Computed values

Compound & Space group & System & Functional & Remark & Result & expt. \\
\hline
BeCuO₂ & P4₂/mmc & - & r2SCAN+U & - & shear modulus 68 GPa; Young's modulus of elasticity 182 GPa & - \\
SnSi7 & P-43m & - & DFT (r2SCAN) & - & shear modulus 60 GPa; Young's modulus of elasticity 145 GPa & - \\
Ca₂SrSiO₅ & I4/mcm & - & DFT-PBEsol & - & bulk elastic modulus 101 GPa & - \\
RhGa₉In₉Cu₁₇O₃₆ & P3m1 & - & r2SCANh & - & ΔH_f -1.37 eV atom⁻¹ & - \\
β-Gd₂B₄O₉ & - & - & an estimate of Ce³⁺'s light (r2SCAN+U ΔSCF and a learned potential's force constants) & - & estimated Ce³⁺ Stokes shift 0.39 eV; estimated FWHM of each of the two Ce³⁺ emission bands at 300 K 256 meV & - \\
V₄Ti₂N₅ & Cmmm & - & DFT (r2SCAN) & - & bulk elastic modulus 230 GPa & - \\
Zr₂ScN & R3m & - & DFT (r2SCAN) & - & bulk elastic modulus 123 GPa & - \\
GaScS₃ & C2/c & - & hybrid DFT (HSE06) & - & theoretical direct band gap 2.31 eV; theoretical band gap with SOC 2.13 eV & - \\
Au2HfAl & Fm-3m & (311) surface & DFT (r2SCAN) & - & surface formation energy 1.39 J m-2 & - \\
ErSiBO₅ & P2₁/c & - & DFT (r2SCAN) & 4f moments left out & magnetic moment per atom 0.00 μB per atom & - \\
(001)-oriented BeLa₃N₃ surface & P4/mmm & - & DFT (r2SCAN) & - & surface formation energy 0.95 J m-2 & - \\
(110)-oriented AcNdON surface & P4/mmm & - & DFT (r2SCAN) & - & E_vac − E_F 2.48 eV & - \\
La3B3N & P-1 & - & DFT-PBEsol & metallic, and in good metals electrons carry most of the heat & Debye-averaged speed of sound 2.96 km s⁻¹; highest acoustic velocity v_max over all propagation directions 5.45 km s⁻¹; slowest speed of sound in any crystal direction 2.08 km s⁻¹; acoustic impedance Z (polycrystal) 28.0 MRayl; κ_min (Cahill, 300 K) 0.75 W/m·K & - \\
A-type Y2O3 & P-3m1 & (0001) surface & RPBE & - & E_ads(H) from RPBE 1.78 eV & - \\
Mo₆Sc₂O₂₁ & R3̄ & - & DFT (r2SCAN) & - & bulk elastic modulus 20 GPa & - \\
TlBaMg₂VO₁₂P₂ & P3̄ & - & hybrid DFT (HSE06) & - & theoretical direct band gap 3.81 eV; theoretical band gap with SOC 3.80 eV & - \\
(511)-oriented calcium dioxide surface & Pa3̄ & - & r2SCAN+rVV10 & may be polar & surface formation energy 1.06 J m-2 & - \\
(011̄2)-oriented L1₁-ordered CuPt surface & - & - & RPBE & - & E_ads(S) from RPBE -1.25 eV & - \\
Al₄Zn₂Ag₃Pd₃ & P3̄m1 & - & revTPSS & - & magnetic moment per atom 0.00 μB per atom & - \\
SnInRh & F4̄3m & - & DFT-PBEsol & - & ΔH_f -0.36 eV atom⁻¹ & - \\
Sn₇Zn₈Mg₈Ge₉AsN₃₁ & P1 & - & HSEsol & - & magnetic moment per atom 0.00 μB per atom & - \\
Ga₃Ho & Pm3̄m & - & hybrid DFT (HSE06) & - & average volume per atom 19.0 Å^3/atom & volume = 18.99 Å³/atom (diffraction) \\
Ti₂MgCON & P4/nmm & - & DFT (r2SCAN) & - & ΔH_f -1.95 eV atom⁻¹ & - \\
MnZn7In15Sn8BiSb32 & P1 & - & r2SCAN+rVV10 & the magnetic order is undecided & highest magnetic moment on any atom 4.27 μ_B; μ_0M 0.00 T; abs(P(E_F)) 0.00 %; min(E_non-FM) − E_FM -3 meV per magnetic atom & - \\
Ni₄Li₂GeSi & Pmmn & - & r2SCAN+rVV10 & - & magnetic moment per atom 0.00 μB per atom & - \\
WO3 & Pnma & - & a fit to the RPA's screening (on r2SCAN's bands) & - & inverse screening radius 1.36 Å⁻¹ & - \\
CaCdZn2F8 & I-4 & (112) surface & DFT (r2SCAN) & - & surface formation energy 0.62 J m-2 & - \\
SnZn₁₅S₁₆ & I4̄3m & - & r2SCANh & - & theoretical band gap with SOC 1.98 eV; density 4.13 g/cm3; energy relative to competing phases 54 meV/atom & - \\
Cd₂Na₃SbO₆ & C2/m & Va_Na defect & r2SCAN, against HSE06's band edges & - & energy of the defect's acceptor level (E_VBM = 0) 0.92 eV; depth ΔE of the deepest defect level from the closer of E_c and E_v 0.92 eV & - \\
(111)-oriented Sn₃Ti surface & P4₂/mnm & - & RPBE & - & E_ads(N) from RPBE -1.07 eV & - \\
Al8P2S9 & C2 & - & hybrid DFT (HSE06) & - & ΔH_f -1.07 eV atom⁻¹ & - \\
orthorhombic magnesium silicon nitride & - & - & HSE06 with spin-orbit coupling where it matters, at 300 K & - & n-type DOS effective mass m_d* at the HSE06 level 0.36 mₑ & - \\